formula	space group	system	theory	remark	result	measured
GePbCSn	P3m1	-	r2SCAN meta-GGA	-	density of states within about 0.2 eV of the Fermi energy 0.293 states/eV per atom	-
TiMoN2O2	C2/m	+0.5% biaxial strain in the (010) plane	DFT (PBE)	-	directional harmonic mean hole mass ⟨1/mh*⟩⁻¹ 1.935 m_e; strain energy per atom 0.648 meV atom⁻¹; half-trace of the in-plane stress tensor (compression negative) 1.628 GPa	-
FePr2Ge5Si	C2/m	-	DFT (PBE)	-	volume 20.4 Å3/atom	-
PtNi	R-3m	at p = 1.5 GPa	r2SCAN meta-GGA	-	total magnetic moment per atom 0.57 Bohr magnetons per atom	PtNi (disordered, Fm-3m) at ambient pressure: saturation moment per atom = 0.25 μB (disordered, vibrating sample magnetometer)
ZrHf	P-6m2	-	DFT (PBE)	-	unit cell dimension a 3.215 angstrom; lattice parameter c 5.120 angstrom; density 9.769 g/cm³; avg. NN distance rNN 3.162 angstrom	-
full-Heusler Pd2MnGe	-	-	DFT (PBEsol)	-	density of states within about 0.2 eV of the Fermi energy 0.497 states/eV per atom; average electron speed at the Fermi level 5.617 10⁵ m/s; degree of spin polarisation around EF -11.29 %; maximum site-projected spin moment 3.655 μB	-
Li3Ag	Fm-3m	-	MACE-MPA-0 (machine-learned potential)	-	GH 7.09 GPa; Young's modulus E in the Hill approximation 19.09 GPa; elastic tensor component C11 21.75 GPa; elastic tensor component C12 20.04 GPa; elastic tensor component C44 19.72 GPa; ν_VRH 0.346	-
Fe4MnV	P-6m2	-	DFT (PBEsol)	doubtful	total magnetic moment per atom 1.07 Bohr magnetons per atom	-
In3Sc2Y3N8	Cm	-	PET-OMat-S (machine-learned potential)	-	heat of formation -1.04 eV/atom	-
InGaAlP3	Imm2	+3% biaxial strain in the (001) plane, other dimensions held	r2SCAN meta-GGA	-	CBM effective mass 0.15 m_e	-
orthorhombic yttrium cobaltite	-	-	PBE+U	-	total magnetic moment per atom 0.00 Bohr magnetons per atom	-
Sn2PtS2Se4	P3m1	-	rev-vdW-DF2	-	volume 23.2 Å3/atom	-
HZO	Cmmm	uniaxial strain ∥ [001]: -1.6%	PET-OMat-S (machine-learned potential)	-	strain energy per atom 3.681 meV atom⁻¹; uniaxial stress σ (positive in tension) -5.809 GPa	-
α-lithium aluminum oxide	R-3m	-1.2% isotropic strain within the (0001) plane	r2SCAN meta-GGA	-	average high-frequency dielectric constant 2.905	-
GeSiN2O	Cc	at p = 4 GPa	DFT (PBE)	-	unit cell dimension a 9.110 angstrom; b-axis length 5.594 angstrom; lattice parameter c 4.985 angstrom; density 3.784 g/cm³; avg. NN distance rNN 1.709 angstrom; shortest Si nearest-neighbour distance 1.644 angstrom	-
Ge3Si5	Amm2	+1.5% isotropic strain within the (001) plane	DFT (PBEsol)	-	lowest q = 0 optical phonon frequency ν_opt (minus sign if imaginary) 77.67 cm⁻¹	-
sinoite (disilicon dinitride oxide)	-	uniaxial strain ∥ [001]: +1%	PBEsol+D3(BJ)	-	volume 11.7 Å3/atom	unstrained Si2N2O (Cmc21): volume = 11.70 Å³/atom (diffraction)
Zn3CdTe4	Amm2	-	DFT (PBE)	-	volume 30.9 Å3/atom	-
Zn2CdCaO4	Amm2	+1.5% isotropic strain within the (010) plane	PBEsol+SOC	-	calculated VBM–CBM gap 0.72 eV	-
TiSi2O6	C222	-1.2% isotropic strain within the (100) plane	DFT (PBE)	doubtful	CBM effective mass 2.54 m_e	-
rock-salt ZnO	Fm-3m	+3% biaxial strain in the (001) plane	DFT (PBE)	-	calculated minimum direct energy gap 1.669 eV	unstrained ZnO (adamantine, P63mc): band gap = 3.3 eV (300 K)
In2Ga2As3Sb	Cm	-	SevenNet-l3i5 (machine-learned potential)	without LO-TO splitting	highest optical phonon frequency at Γ 220 cm⁻¹	-
Ag3SI	R3	-	DFT (PBEsol)	-	calculated VBM–CBM gap 0.52 eV	Ag3SI (β, Pm-3m): optical gap = 1.11 eV (298 K, annealed, photoacoustic spectroscopy)
MgLiP	P4/nmm	-	DFT (PBEsol)	without LO-TO splitting	highest optical phonon frequency at Γ 455 cm⁻¹	-